Calculated properties

When BaTi2O5 (space group Pnma, #62) is calculated with r2SCAN+U, the E_form is -3.4 eV atom⁻¹.

We ran r2SCAN meta-GGA on Gd3Ag4Cd2 (space group Amm2, #38) and found that its shear modulus is 20 GPa and its modulus of elasticity is 55 GPa.

When a (10-10) slab of Ba2Mg(CO3)3 (space group P31c, #159) is calculated with r2SCAN meta-GGA, the surface energy σ is 0.7 J/m^2.

When C15 LaPt2 (space group Fd-3m, #227) is calculated with r2SCAN meta-GGA, the bulk modulus B0 is 156 GPa.

When BaCdPF (space group P4/nmm) is calculated with r2SCAN+rVV10, the bulk modulus B0 is 56 GPa.

When a (211) slab of KAg9Al2 (space group I4_1/amd, #141) is calculated with r2SCAN meta-GGA, the surface energy σ is 0.8 J/m^2.

When a (001) slab of Sc3RuSi3 (space group Pnma, #62) is calculated with r2SCAN meta-GGA, the workfunction is 3.5 eV.

When Y2V2O7 (space group Fd-3m) is calculated with r2SCAN meta-GGA, the E_form is -3.2 eV atom⁻¹.

When TaZn3 (space group Pm-3m) is calculated with r2SCAN meta-GGA, the shear modulus is 83 GPa and the modulus of elasticity is 210 GPa.

When Ta4AlC3 (space group P63/mmc) is calculated with the RPA on formation and cohesion (on r2SCAN's orbitals), the cohesive energy in the random-phase approximation is 7.79 eV atom⁻¹ and the RPA formation energy is -0.69 eV atom⁻¹.

When BaLaMgRuO6 (space group I-4) is calculated with r2SCAN+rVV10, the density ρ is 6.59 g/cm3, the E_hull (compound itself excluded from the hull) is 9 meV atom⁻¹ and the cohesive energy per atom is 5.93 eV atom⁻¹.

We ran DFT-LDA on Zr5Al3N (space group P6_3/mcm, #193) and found that its density ρ is 5.82 g/cm3, its E_hull (compound itself excluded from the hull) is 42 meV atom⁻¹ and its DOS at EF is 0.60 per eV per atom.

We ran r2SCAN+U on Li4Ti9O20 (space group I4_1/a, #88) and found that its shear modulus is 47 GPa and its modulus of elasticity is 119 GPa.

When Ti2GaC MAX phase (space group P6_3/mmc, #194) is calculated with r2SCAN+DMFT at 600 K with a fixed double counting, the smaller of the magnetic-ion shares of the valence and conduction band edge states in DMFT, taken as 0 when no gap exists or a wide band sets it is 0.00 %.

When BeIn2S4 (space group I-42m, #121) is calculated with r2SCAN meta-GGA, the bulk modulus B0 is 48 GPa.

When AlSiTe (space group R-3m, #166) is calculated with derived from AFQMC on cohesion (with the RPA's size correction), the correlation component E_coh^corr of the cohesive energy is 1.52 eV atom⁻¹.

We ran HSE06 hybrid DFT on Al5C3N (space group P63mc) and found that its calculated direct gap Eg^dir is 2.45 eV.

We ran r2SCAN meta-GGA on Ba2CaTeO6 (space group Fm-3m) and found that its cell volume per atom is 15 Å3/atom.

When HfNi5 (space group F-43m, #216) is calculated with r2SCAN meta-GGA, the net magnetization is 0.2 Bohr magnetons per atom.

When Ta2MnAl3 (space group Cmcm, #63) is calculated with r2SCAN meta-GGA, the cell volume per atom is 15 Å3/atom.

We ran G0W0 with spin-orbit coupling on CdZn4Se4S (space group Imm2, #44) and found that its calculated energy gap is 2.5 eV.

We ran r2SCAN+DMFT at 600 K with J = 0.95 eV and a fixed double counting, paramagnetic on Mo3Mn3B4 (space group Amm2, #38) (j: 0.95, double counting: fixed, bands: r2scan, kelvin: 600) and found that its DMFT gap in the paramagnetic phase is 0.0 eV, its largest long-time local moment (z component, paramagnetic DMFT) is 2.23 Bohr magnetons and its maximum DMFT instantaneous local moment √⟨m_z²⟩ is 2.80 Bohr magnetons.

We ran r2SCAN+rVV10 on the (112) surface of CON6 (space group Pnma) and found that its surface energy σ is 0.2 J/m^2.

We ran r2SCAN meta-GGA on MgOsO4 (space group Cmmm, #65) and found that its E_form is -1.7 eV atom⁻¹.

We ran r2SCAN+rVV10 on orthorhombic BaSi2 (space group Pnma) and found that its cell volume per atom is 29 Å3/atom. Experiment gives it a volume of 29.03 Å³/atom (diffraction).

We ran r2SCAN meta-GGA on a (100) slab of V8Cr (space group I4/mmm, #139) and found that its surface energy σ is 2.5 J/m^2.

When Ti5TaN6 (space group C2/m, #12) is calculated with r2SCAN meta-GGA, the shear modulus is 194 GPa and the modulus of elasticity is 481 GPa.

We ran HSE06 hybrid DFT on Ba7Hf(BO3)6 (space group R-3, #148) and found that its calculated energy gap is 6.0 eV.

When ZnBe2Te3 (space group Cc) is calculated with r2SCAN meta-GGA, the net magnetization is 0.0 Bohr magnetons per atom.

When Ca3MgFe2(CO3)6 (space group P-3, #147) is calculated with r2SCAN meta-GGA, the cell volume per atom is 11 Å3/atom.

We ran r2SCAN meta-GGA on MgZr3O (space group Cmcm, #63) and found that its calculated energy gap is 0.0 eV.

When ScTiGe (space group I4/mmm, #139) (nonmagnetic calculation) is calculated with r2SCAN meta-GGA, the calculated energy gap is 0.0 eV.